DFT results

Ga3PAsSb in Cm
functional: PBEsol
K_0: 67 GPa

triclinic AlGaCdSSe3 in P1
functional: PBEsol
K_0: 37 GPa

rhombohedral Al4Ga4NAs7 in R3m
functional: PET-OMat-S (machine-learned potential)
K_0: 66 GPa

trigonal Ti2VSiC4 in P3m1
functional: MACE-MPA-0 (machine-learned potential)
K_0: 153 GPa

trigonal LaScNi2Ga2 intermetallic in P-3m1
functional: MACE-MPA-0 (machine-learned potential)
K_0: 74 GPa

tetragonal cesium silver bromide (CsAgBr2) in P4/mmm
functional: PBEsol
K_0: 21 GPa

tetragonal tantalum ruthenium silicide (TaRu2Si) in P4/mmm
functional: PET-MAD-S 1.6 (machine-learned potential)
K_0: 220 GPa

BaSr2O3 in P-3m1
functional: r2SCAN
K_0: 87 GPa

WC-type NbN, at 7.5 GPa
functional: r2SCAN
K_0: 364 GPa
measured: NbN (hexagonal epsilon-NbN, P63/mmc) at ambient pressure: bulk modulus = 360 GPa (powder, synchrotron XRD in diamond-anvil cell)

tetragonal MgBeGeTe4 in I-4
functional: PET-MAD-S 1.6 (machine-learned potential)
K_0: 32 GPa

cubic MnCoNiAl intermetallic in F-43m
functional: PET-OMat-S (machine-learned potential)
K_0: 167 GPa

monoclinic Pd2K4S3O3 in Cm
functional: PBEsol
K_0: 38 GPa

Mo3WO12 in P1
functional: r2SCAN
K_0: 39 GPa

monoclinic cesium rubidium aluminum sulfide (CsRbAl2S4) in C2
functional: PET-MAD-S 1.6 (machine-learned potential)
K_0: 17 GPa

trigonal Cd4SSe2Te in P3m1
functional: Stillinger-Weber (force field)
K_0: 51 GPa

Ga5N2PSbAs in Cm
functional: PBEsol
K_0: 82 GPa